PBE run on titanium orthosilicate (No. 65), neutral Si vacancy, under -2% of biaxial strain in the (001) plane (on the ordered crystal's own axes), 24-atom cell finished: total magnetization of the cell = 3.934 μ_B, highest spin magnetic moment among all atomic sites = 0.805 μ_B
PBE0@PBE run on CaCdF4 (Pmmn), (100) surface, 7.8 Å film finished: electron affinity χ = 2.52 eV
PBE run on AlGaLi2O4 (010) surface (No. 12), 5.8 Å film finished: ionisation energy = 6.29 eV
HSE06@PBE run on GeSiO4 (001) surface (No. 4), 7.0 Å film finished: ionisation energy = 9.50 eV
r2SCAN+D3(BJ) run on GaMg6Sb (No. 25), Si-for-Sb substitution, 1 in 4 (remark: doubtful: it includes the strain energy of another functional's geometry) finished: substitution energy E_sub = 0.67 eV
PBEsol run on HfZrTi2O8 (I-4m2), (100) surface, 10.2 Å film finished: electron affinity χ = 4.11 eV
BLYP run on V3Al3N8 (No. 174) (remark: doubtful) finished: density of states within about 0.4 eV of the Fermi energy = 0.163 states/eV per atom
PBE run on W2NbTaS8, neutral Ta antisite on the W site in a sheet, 36-atom cell finished: density of states within about 0.4 eV of the Fermi energy = 0.442 states/eV per atom
PBE run on In2Au (111) surface (No. 225), 7.7 Å film finished: E_surf = 0.48 J m-2
MACE-MPA-0 (machine-learned potential) run on RbH2PO4 (P21/m) finished: V/N = 14.2 Å3/atom [observed: volume = 13.58 Å³/atom (diffraction)]
PBE run on Al4Tl4P4Sb3As (No. 156) finished: V/N = 28.2 Å3/atom
HSEsol run on CuLiO2 (100) surface (No. 12), 10.0 Å film (remark: doubtful: the step to a band edge, which was taken from another method's bands, may not hold here) finished: calculated band-gap energy = 2.17 eV
rev-vdW-DF2 run on GeBi2Se4 (R3m), sheet, 1 layer finished: formation energy = -0.27 eV per atom
PBE run on hexagonal lanthanum chloride, neutral Cl vacancy, 24-atom cell finished: total magnetization of the cell = 0.994 μ_B, highest spin magnetic moment among all atomic sites = 0.158 μ_B
PBE run on PtSnS4 (No. 10), atomically thin sheet, 1 layer finished: ionisation energy = 6.08 eV
optB88-vdW run on SiGe (No. 44), Sb-for-Ge substitution (next to 3 Ge and 1 Si), under -1% of biaxial strain in the (001) plane ({10-10} on the underlying hexagonal axes), 1 in 16 (remark: doubtful: it includes the strain energy of another functional's geometry) finished: substitution energy E_sub = 0.94 eV